First-principles data

We ran WC on barium zirconium oxide (Ba6ZrO8) [Fm-3m] and found that its bulk modulus K is 84 GPa.
When CuFeBr2I2 [P1] ((010)-plane biaxial strain: -2%) is calculated with DFT (PBEsol), the V/N is 30.5 A^3/atom.
We ran DFT (PBEsol) on mercury lead tin telluride (HgPb2Sn2Te5) [R3m] and found that its ΔHf is -0.26 eV per atom.
We ran SOGGA on Ru6BSi2 [P-62m] and found that its ΔHf is -0.33 eV per atom.
We ran DFT (PBEsol) on cubic perovskite LiTaO3 and found that its calculated lowest direct band-gap energy E_dir is 3.095 eV. When LiTaO3 (R3c) is measured, the smallest direct gap is 4.9 eV (298 K).
We ran r2SCAN meta-GGA on Hf5Ga3 [P63/mcm] (+1.6% biaxial strain in the (0001) plane) and found that its density of electronic states g(E) within roughly 0.4 eV on either side of the Fermi level is 0.700 states/eV per atom, its elastic strain energy is 9.027 meV atom⁻¹ and its mean biaxial stress (tension positive) is 4.544 GPa.
When the La-Sn compound LaSn [Cmcm] ([100], [010] shear strain component = +1.5%) is calculated with r2SCAN meta-GGA, the calculated electronic band gap is 0.00 eV.
We ran r2SCAN meta-GGA on the Au-In-Sn compound Au9InSn2 [P-6m2] ((0001)-plane biaxial strain: -1.5%) and found that its cell parameter a is 3.538 angstrom, its cell parameter along the c axis is 22.76 angstrom, its theoretical density is 14.30 g cm⁻³, its mean NN distance is 2.782 angstrom, its shortest Sn–neighbor distance in the first coordination shell is 2.804 angstrom and its largest Sn–ligand distance in the first coordination shell is 2.807 angstrom.
When C2H7ClN4O5 [P21/c] (at 4 GPa) is calculated with DD-RSH-CAM, the calculated lowest direct band-gap energy E_dir is 9.040 eV.
When the Ir-Cu compound Ir4Cu [I4/m] is calculated with PBEsol+SOC, the density of electronic states g(E) within roughly 0.2 eV on either side of the Fermi level is 0.938 states/eV per atom.
We ran TM on the Pt-Fe-Pd-Ni compound PtFePdNi [P2/m] and found that its total magnetic moment per atom is 1.11 μB per atom.
When K3GaF6 [I4/m] is calculated with HSE06+BSE, the lowest direct exciton binding energy is 2.103 eV, the energy of the lowest optically active exciton is 6.659 eV and the refractive index at 589 nm including excitonic effects is 1.468.
We ran r2SCAN meta-GGA on Y3Sb2Te [P-3m1] and found that its cell parameter a is 4.386 angstrom, its cell parameter along the c axis is 10.73 angstrom, its theoretical density is 5.924 g cm⁻³ and its mean NN distance is 3.070 angstrom.
When CdBe7S5Se3 [P3m1] is calculated with SevenNet-0 (machine-learned potential), the bulk modulus K is 72 GPa.
We ran G0W0+BSE on C6H8N2 [P21/c] (pressurized to 6 GPa) and found that its lowest direct exciton binding energy is 1.762 eV and its refractive index at 589 nm including excitonic effects is 1.879.
When sodium lithium manganese hydride (Na2LiMnH6) [P-3m1] is calculated with PBEsol+SOC, the highest spin moment of any atom is 2.041 μ_B and the largest magnitude of the atomic orbital moment μL is 0.038 μ_B.
When Sr3AsClBr2 [P4/mmm] is calculated with WC, the calculated electronic band gap is 1.48 eV.
When Zr3HfSe2Te6 [P2/m] is calculated with mBEEF, the density of electronic states g(E) within roughly 0.4 eV on either side of the Fermi level is 0.208 states/eV per atom.
We ran DFT (PBEsol) on NbNi3 [P63/mmc] and found that its V/N is 11.9 A^3/atom. Measurements on NbNi3 (Pmmn) find a volume of 12.44 Å³/atom (diffraction).
When the Ta-Nb-Pd compound TaNbPd3 [P4mm] is calculated with OFR2 (remark: doubtful: it includes the strain energy of another functional's geometry), the ΔHf is -0.37 eV per atom.
When C4H8N10O8 [P-1] (pressurized to 3 GPa) is calculated with HSEsol, the calculated lowest direct band-gap energy E_dir is 3.745 eV and the harmonic average of the effective mass of holes over crystal directions is 3.529 m_0.
When the Lu-Ni-Ga compound Lu2NiGa [P4/mmm] is calculated with MACE-MPA-0 (machine-learned potential), the V/N is 19.8 A^3/atom.
When CO2 [P42/mnm] is calculated with DFT-LDA, the V/N is 12.3 A^3/atom. Measurements on CO2 (Pa-3) find a volume of 14.82 Å³/atom (150 K, diffraction).
We ran optPBE-vdW on cesium lithium indium chloride (Cs2LiInCl6) [Fm-3m] and found that its electron effective mass is 0.52 m_0.
We ran HSE06 hybrid DFT on L10 VRh (pressurized to 12 GPa) and found that its V/N is 12.6 A^3/atom. Experimentally, VRh (P4/mmm) at ambient pressure has a volume of 13.58 Å³/atom (diffraction).
When WPd6Ga [P4/mmm] (-1% biaxial strain in the (100) plane) is calculated with TM, the density of electronic states g(E) within roughly 0.2 eV on either side of the Fermi level is 0.700 states/eV per atom.
When C34H20F4O2 [P-1] is calculated with r2SCAN+rVV10 (remark: doubtful), the harmonic average of the effective mass of holes over crystal directions is 2.090 m_0.
When the Mg-Ni-Ga compound MgNi4Ga3 [R-3m] is calculated with MACE-MPA-0 (machine-learned potential), the lowest q = 0 optical phonon frequency ν_opt (minus sign if imaginary) is 78.95 cm⁻¹.
We ran PBEsol+D3(BJ) on chalcopyrite AgGaSe2 ([110], [001] shear strain component = +1.5%) and found that its calculated electronic band gap is 0.28 eV. Measurements on unstrained AgGaSe2 (I-42d) find a band gap of 1.83 eV.
We ran DFT (PBEsol) on titanium hafnium vanadium oxide (TiHf2VO8) [C222] ((100)-plane biaxial strain: +1%) and found that its density of electronic states g(E) within roughly 0.4 eV on either side of the Fermi level is 0.287 states/eV per atom, its electron spin polarization in an energy window around EF is 90.73 %, its highest spin moment of any atom is 0.812 μ_B, its elastic strain energy is 1.481 meV atom⁻¹ and its mean biaxial stress (tension positive) is 1.946 GPa.
When C28H12F4N4O2S2 [P-1] (pressurized to 4 GPa) is calculated with r2SCAN+D3(BJ), the lowest q = 0 optical phonon frequency ν_opt (minus sign if imaginary) is 62.29 cm⁻¹.
When the Hf-Fe-Ir compound Hf2FeIr3 [Cmmm] is calculated with PET-OMat-S (machine-learned potential), the V/N is 16.0 A^3/atom.